Simulation summary

lanthanum nitride (LaN) in P63/mmc, #194 / PBEsol / bulk modulus B 110 GPa; vs measured: LaN (rocksalt (B1), Fm-3m): bulk modulus 135 GPa (powder, 300 K, high-pressure XRD)
MnAuO2 in C2/m, #12 / SCAN (remark: not the ground state) / magnetization M 1.0 μ_B/atom
NiNb2 in I4/mcm, #140, under biaxial strain of +1.6% in the (100) plane / r2SCAN (remark: without LO-TO splitting) / highest-frequency Γ mode without LO–TO splitting 294 cm⁻¹
LuNaSe2 in R-3m, #166 / WC / calculated bandgap energy 1.7 eV
Ba2K2AsP in P-4m2, #115 / HSEsol+SOC / calculated bandgap energy 1.5 eV
Al2AuNb in P4/mmm, #123, +2% biaxial strain parallel to (100), zero out-of-plane strain / HSE06 (remark: without LO-TO splitting) / highest-frequency Γ mode without LO–TO splitting 307 cm⁻¹
A15 V3Sb / HISS / atomic volume 14 Å^3/atom; vs measured: volume 15.07 Å³/atom (diffraction)
zinc telluride (ZnTe) in P63mc, #186 / r2SCAN (remark: without LO-TO splitting) / highest-frequency Γ mode without LO–TO splitting 203 cm⁻¹; vs measured: ZnTe (zinc blende, F-43m): highest zone-centre phonon 177 cm⁻¹ (single crystal, 300 K, off-resonance Raman)
NiRuW2 in I4/mmm, #139 / HSE06 / atomic volume 14 Å^3/atom
Cd2CaCs2Se4 in C2/m, #12, under biaxial strain of -3% in the (010) plane / r2SCAN / atomic volume 31 Å^3/atom
TaPt in P4/mmm / HISS / wavenumber of the lowest-lying optical phonon at the Brillouin zone centre (negative if imaginary) 121.7 cm⁻¹
SnCuPd2 in Fmmm, #69 / HSE06 / atomic volume 15 Å^3/atom